gamma-TiCu, pressure: 8 GPa by PBE (remark: without LO-TO splitting) => highest optical phonon frequency at Γ 322 cm-1
chalcopyrite CdSiAs2 [I-42d, #122] by PET-OMAD-S+D3(BJ) (machine-learned potential) (remark: without LO-TO splitting) => highest optical phonon frequency at Γ 394 cm-1
Hf2ZrNbO8 [R3m, #160] by SevenNet-0 (machine-learned potential) (remark: without LO-TO splitting) => highest optical phonon frequency at Γ 556 cm-1
WNi2Al [Fm-3m, #225], pressure: 4 GPa by EAM (force field) (remark: without LO-TO splitting) => highest optical phonon frequency at Γ 297 cm-1
zinc blende CdS, +3% [001] uniaxial strain by PBEsol (remark: without LO-TO splitting) => highest optical phonon frequency at Γ 238 cm-1 [lab value: CdS (F-43m): highest zone-centre phonon = 246 cm⁻¹ (film, 4.1 nm, 100 K, in situ resonant Raman)]
TaNb2C3 [P-6m2, #187] by PBE (remark: without LO-TO splitting) => highest optical phonon frequency at Γ 628 cm-1
InAl2NP2 [P3m1, #156] by PBE (remark: without LO-TO splitting) => highest optical phonon frequency at Γ 513 cm-1
SnS, 2D sheet, at the lattice parameters of SnSe by SevenNet-0 (machine-learned potential) (remark: without LO-TO splitting) => highest optical phonon frequency at Γ 251 cm-1